DFT results

With PET-OMat-S (machine-learned potential), we obtain for HfZrRh6 (P4/mmm) an elastic constant C44 of 142.3 GPa, a Poisson's ratio (Hill average) of 0.285, a longitudinal speed of sound in a polycrystal of 5.498 km/s, a transverse speed of sound in a polycrystal of 3.015 km/s and an elastic Debye temperature of 402.8 K.
Calculations on Pb6S3Se2Te (C2/m) with PBEsol yield a formation energy of -0.51 eV/atom.
Calculations on corundum vanadium trioxide ((10-10)-plane biaxial strain: -3%) with r2SCAN (remark: doubtful) yield a volume of 9.8 Å³/atom. When unstrained V2O3 (R-3c) is measured, the volume is 9.91 Å³/atom (diffraction).
Calculations on Ti6SiAs (Pm-3) with PBEsol yield a lowest optical phonon at the zone centre (negative if imaginary) of 145.0 cm⁻¹.
With PET-OMAD-S (machine-learned potential), we obtain for HgPbSn2Te4 (P2/m) a bulk modulus of 44 GPa.
Calculations on Ca3SnSe4 (Pm-3m) with BEEF-vdW yield a bulk modulus of 44 GPa.
Calculations on In6WO12 (R-3) with r2SCAN yield a lowest optical phonon at the zone centre (negative if imaginary) of 92.94 cm⁻¹, a mean electronic relative permittivity of 4.821, a long-wavelength refractive index (mean over directions) of 2.196 and a birefringence (extraordinary less ordinary index) of -0.063.
With PBEsol, we obtain for Rh2Bi2SeS (P21) a bulk modulus of 124 GPa.